Simulation summary

With SevenNet-l3i5 (machine-learned potential), we obtain for Nb₄AsP₃ (space group No. 25) (uniaxial strain ∥ [010]: -0.75%) a volume of 16.6 Å³ per atom. Calculations on W₆PtAl (space group No. 115) with PET-OMat-S (machine-learned potential) yield a volume of 15.9 Å³ per atom. Calculations on 2H-CuGaO₂ with PBEsol yield a volume of 10.9 Å³ per atom. Measurements on CuGaO2 (R-3m) find a volume of 11.32 Å³/atom (diffraction). Calculations on In₃Te₄ (space group No. 227) with PBE yield a volume of 35.3 Å³ per atom.